Calculated properties

According to PET-OMat-S (machine-learned potential), a neutral Al vacancy (next to 1 Ag and 11 Al) in AgAl6 (space group C2/m) (28-atom cell, Al-rich) has a formation energy of 0.49 eV.

According to r²SCAN, the (100) surface of Cr3B4 (space group Immm) (4.3 Å film) (remark: doubtful) has a density of states within about 0.2 eV of the Fermi level of 0.737 states/eV per atom.

At the MACE-MPA-0+D3(BJ) (machine-learned potential) level, a 2D form of orthorhombic Bi₄O₄Cl₃Br (space group Amm2) (1 layer) shows a cleavage energy of 0.38 J/m².

At the GGA-PBE level, CdI2-type platinum(IV) selenide shows a density of states within about 0.2 eV of the Fermi level of 0.228 states/eV per atom.

At the GGA-PBEsol level, orthorhombic Y₃In₃GaAlN₈ (space group C222) shows a density of 6.832 g/cm³, a mean distance to the nearest neighbour of 2.213 Å, a lattice constant a of 6.564 Å, a lattice constant b of 9.170 Å, a lattice constant c of 6.622 Å and a mean distance from In to its 6 nearest neighbours of 2.337 Å.

According to r²SCAN, rhombohedral TiHf₃C₃N (space group R3m) has a density of states within about 0.4 eV of the Fermi level of 0.135 states/eV per atom.

According to GGA-PBE, the (001) surface of Ta3N5 (space group Cmcm) (10.3 Å film) has an ionization energy of 4.81 eV. In the lab, Ta3N5 (orthorhombic, Cmcm) shows an ionisation energy of 6.2 eV (nanostructure, UPS).

According to GGA-PBEsol, chalcopyrite ZnGeP2 (space group I-42d) (remark: doubtful: it includes the strain energy of another functional's geometry) has a formation energy of -0.21 eV per atom. Measurements on ZnGeP2 (I-42d) find a formation enthalpy of -96.7 kJ/mol.

According to rev-vdW-DF2, SnSb2Te4 (space group R-3m) has a lattice constant a of 4.365 Å, a lattice constant c of 41.55 Å, a density of 6.341 g/cm³, a mean distance to the nearest neighbour of 3.084 Å and a mean spacing of the layers of 13.85 Å. When it is measured, a = 4.296, c = 41.542 Å (powder X-ray diffraction at room temperature) and the density is 6.493 g/cm³ (trigonal, calculated from lattice parameters).

According to GGA-PBEsol, a zincblende gallium(III) antimonide(110) slab (space group F-43m) (17.6 Å film) has an ionization energy of 4.49 eV. As measured, it has an ionisation energy of 4.79 eV (single crystal, (110) face, 1x1 surface).

According to GGA-PBE, substitutional F on the O site (next to 1 Cu) in trigonal Cu₂ScAlO₄ (space group P-3m1) (1 in 16) (remark: doubtful: it includes the strain energy of another functional's geometry) has a substitution energy of 1.53 eV.

At the rev-vdW-DF2 level, a hexagonal TaW₂N₃(11-20) slab (space group P-6m2) (8.7 Å film) shows a density of states within about 0.2 eV of the Fermi level of 0.509 states/eV per atom.

At the r²SCAN level, face-centered cubic platinum (remark: doubtful) shows a density of states within about 0.4 eV of the Fermi level of 1.474 states/eV per atom.

At the GGA-PBEsol level, a trigonal InGa₂P₂Sb(11-20) slab (space group P3m1) (4.1 Å film) shows an ionization energy of 5.35 eV.

At the GGA-PBE level, the (100) surface of SrCaTi2O6 (space group I-42m) (8.1 Å film) shows an ionization energy of 5.97 eV.

At the HSE level, the (11-20) surface of trigonal lutetium(III) fluoride (LuF₃) (space group P-3m1) (3.9 Å film) shows an electron affinity of 2.09 eV.